DFT results

1. Cd2SeTe [No. 156], (11-20) surface plane, 9.1 Å thick film: HSE06 electron affinity χ 3.89 eV
2. FePt2Ni4 [No. 166]: SevenNet-l3i5 (machine-learned potential) lowest zone-centre optic mode frequency (negative when imaginary) 41.38 cm⁻¹
3. Bi3SbTe6 [No. 6], two-dimensional crystal, 1-layer: PBE+D3(BJ) cleaving energy 0.45 J/m2
4. B1 cesium chloride, (001) surface plane, 13.8 Å thick film: PBEsol calculated E_gap 4.72 eV [measured: bulk CsCl (Pm-3m): band gap 8.2 eV]
5. half-Heusler niobium iron antimonide, (110) surface plane, 8.4 Å thick film: PBE (remark: doubtful) surface energy γ 1.91 J/m2
6. TiSnS4 [No. 74]: PET-OMAD-S (machine-learned potential) E_f -0.84 eV/atom
7. ZrS2 [Pca21], (100) surface, 9.6 Å film: PBEsol ionisation energy 4.20 eV [measured: ZrS2 (P-3m1): ionisation energy 6.9 eV (single crystal, (001) face, photoemission threshold)]
8. rhombohedral graphite (carbon), two-dimensional crystal, 4 ML: LDA (remark: doubtful) work function φ 4.52 eV [measured: C (P63/mmc): work function 4.8 eV (film, 7 layers, Kelvin probe force microscopy in ultra-high vacuum)]
9. 2H-gallium antimonide, (10-10) surface plane, 7.6 Å thick film: PBEsol calculated E_gap 0.51 eV [measured: GaSb (P63mc): band gap 0.84 eV (nanostructure, monochromated valence EELS onset)]
10. SnBiSbS4 [No. 160], two-dimensional crystal, 1-layer: LDA E_f -0.41 eV/atom
11. HfTiN [Pmn21], (100) surface, 7.8 Å film: LDA calculated E_gap 0.00 eV
12. VTaC2 [No. 166]: PBE electronic density of states near the Fermi level (within about 0.2 eV) 0.416 states/eV per atom, average v_F 4.843 10⁵ m/s
13. phi-AgIn2: r2SCAN electronic density of states near the Fermi level (within about 0.4 eV) 0.352 states/eV per atom
14. SnSiO4 [P21], neutral O interstitial, 24-atom cell: HSE06@PBE calculated largest spacing between adjacent energy levels near the Fermi level 3.353 eV, calculated energy gap between occupied and unoccupied states 3.353 eV
15. WNbO4 [No. 187], Al-on-Nb substitution, sublattice concentration 1/4: r2SCAN electronic density of states near the Fermi level (within about 0.4 eV) 0.132 states/eV per atom
16. MgZnO2 [R3m], (11-20) surface, 8.1 Å film: PBE+D3(BJ) electron affinity χ 3.13 eV
17. baddeleyite-type TiO2 [P21/c], Nb substituting for Ti, 25% Nb: PBE net spin magnetization integrated over the cell 0.993 Bohr magnetons, maximum local spin moment 0.267 Bohr magnetons
18. Ga2NP [No. 160]: PBEsol (remark: doubtful) electronic density of states near the Fermi level (within about 0.4 eV) 0.067 states/eV per atom
19. wurtzite aluminum arsenide, (10-10) surface plane, 7.0 Å thick film: HSE06@PBE calculated minimum direct band gap 2.520 eV [measured: bulk AlAs (F-43m): smallest direct gap 3.0 eV (298 K)]
20. cobalt (Co), (001)-oriented film, thickness of about 12 Å, with substitution of the outermost Co by Ni: PBE electronic density of states near the Fermi level (within about 0.2 eV) 1.267 states/eV per atom, DOS spin polarization near E_F -75.00 %, maximum local spin moment 1.768 Bohr magnetons
21. IrNi7Ge2Si6 [No. 6], neutral Si self-interstitial, cell size N_atoms = 32: PBE greatest distance moved by any host atom 1.835 angstrom
22. hafnium titanate (HfTiO4) [No. 11], (010) surface plane, 5.5 Å thick film: MACE-MPA-0 (machine-learned potential) surface energy γ 0.87 J/m2
23. Ge6Si [No. 8], Ga-on-Ge substitution (site 3 of 12), dopant: Ga, 8.33%: PBEsol lattice parameter a 13.30 angstrom, unit-cell edge length b 3.992 angstrom, unit-cell parameter c 11.98 angstrom, ⟨d⟩ from the doped site to its 4 NNs 2.446 angstrom, change in cell volume per atom 0.428 %
24. α-potassium bifluoride [No. 140], Rb-on-K substitution, sublattice concentration 1/8: HSE06@PBE calculated largest spacing between adjacent energy levels near the Fermi level 9.413 eV, calculated energy gap between occupied and unoccupied states 9.413 eV